DFT results

monoclinic Ga₂InBN₄ (Cm)
functional: DFT (PBE)
remark: doubtful: it includes the strain energy of another functional's geometry
ΔEf: -0.07 eV/atom

rutile GeO₂ (P4₂/mnm)
functional: GW (G₀W₀@PBE)
calculated Eg: 2.76 eV
measured: band gap 4.68 eV (rutile)

tetragonal cadmium zinc oxide CdZnO₂ (P-4m2), in the unit cell of MgZnO₂
functional: DFT (PBE)
average nearest-neighbor distance: 1.953 angstrom
average Cd-site bond length (4 nearest neighbors): 2.100 angstrom

trigonal Zn₄S₂SeTe (P3m1)
functional: DFT (PBEsol)
unit cell dimension a: 3.956 angstrom
c-axis lattice parameter: 13.00 angstrom
volumetric mass density: 5.016 g cm⁻³
average nearest-neighbor distance: 2.383 angstrom
d_min(Zn–first shell): 2.325 angstrom
longest Zn–X distance (X = first-shell neighbor): 2.618 angstrom

rhombohedral sodium lithium niobium oxide NaLiNb₂O₆ (R3)
functional: DFT (PBE)
mean atomic volume: 11.8 Å3/atom

tetragonal ZrAl₃, -2% equibiaxial strain in (001)
functional: EAM (force field)
mean atomic volume: 18.4 Å3/atom
measured: unstrained ZrAl3 (I4/mmm): volume 17.34 Å³/atom (diffraction)

trigonal BeZn₂SSe₂ (P3m1)
functional: DFT (r2SCAN)
orientationally averaged effective hole mass (harmonic average): 0.359 mₑ

TiSiC2 (P3m1), at 9 GPa
functional: DFT (PBE)
remark: doubtful
orientationally averaged effective hole mass (harmonic average): 0.719 mₑ

zincblende GaAs
functional: DFT (PBE)
bulk modulus B0: 57 GPa
measured: bulk modulus 76 GPa (polycrystal, 298 K)

cubic NaGeI₃
functional: TPSS
orientationally averaged effective hole mass (harmonic average): 0.044 mₑ

Zr2Fe3Ge (P63/mmc), spins alternating (0001) planes
functional: DFT (PBE)
mean atomic volume: 14.8 Å3/atom

orthorhombic lead silicide Pb₃Si₅ (Pmm2), -2% equibiaxial strain in (001)
functional: DFT (PBE)
remark: doubtful
energy relative to the unstrained structure: 4.399 meV per atom

L12 TiPt₃, -2.4% equibiaxial strain in (001)
functional: AM05
mean atomic volume: 14.4 Å3/atom
measured: unstrained TiPt3 (Pm-3m): volume 14.80 Å³/atom (diffraction)

cubic intermetallic TiMoRe₂ (Fm-3m), -2% equibiaxial strain in (110)
functional: SCAN
density of states within about 0.2 eV of the Fermi energy: 0.298 states/eV per atom
avg. Fermi velocity vF: 4.473 10⁵ m/s
energy relative to the unstrained structure: 22.63 meV per atom
mean biaxial stress (tension positive): -12.44 GPa

tetragonal zirconium tantalum carbide ZrTaC₂ (P4/mmm), +0.8% equibiaxial strain in (001)
functional: DFT (PBE)
density of states within about 0.2 eV of the Fermi energy: 0.290 states/eV per atom
avg. Fermi velocity vF: 7.465 10⁵ m/s
energy relative to the unstrained structure: 2.835 meV per atom
mean biaxial stress (tension positive): 4.955 GPa

trigonal VWS₂Se₂ (P3m1)
functional: r2SCAN+rVV10
mean atomic volume: 19.2 Å3/atom

4H-SiC, +0.5% equibiaxial strain in (0001)
functional: GW (G₀W₀@PBE)
calculated smallest direct gap: 4.298 eV
measured: unstrained SiC (3C, F-43m): smallest direct gap 6.0 eV (298 K)

rhombohedral lithium bismuth telluride LiBiTe₂ (R3m)
functional: PET-MAD-S 1.6 (machine-learned potential)
remark: without LO-TO splitting
highest Γ-point phonon frequency: 264 cm⁻¹

trigonal Zn₃SSeTe (P3m1)
functional: SevenNet-l3i5 (machine-learned potential)
bulk modulus B0: 53 GPa

Rh2O3(II)-type In₂O₃
functional: HSE06@PBE
calculated smallest direct gap: 2.405 eV
measured: In2O3 (Ia-3): band gap 2.6 eV

3R-MoS2 (R3m), +0.5% biaxial strain in the (0001) plane
functional: DFT (r2SCAN)
electron effective mass: 0.64 mₑ
measured: MoS2 (P63/mmc): electron mass 0.85 m_e (approximate, electron-doped surface layer, density of order 1e13 cm-2, ARPES)

trigonal Ga₄N₃As (P3m1), uniaxial [1-100] strain of -3%
functional: DFT-LDA
mean atomic volume: 13.2 Å3/atom

trigonal Cd₂ZnSeTe₂ (P3m1), +1.5% equibiaxial strain in (0001)
functional: DFT (PBEsol)
mean atomic volume: 30.6 Å3/atom

rhombohedral gallium aluminum phosphide GaAlP₂ (R3m), in the unit cell of GaAlAs₂
functional: DFT (PBE)
remark: without LO-TO splitting
highest Γ-point phonon frequency: 362 cm⁻¹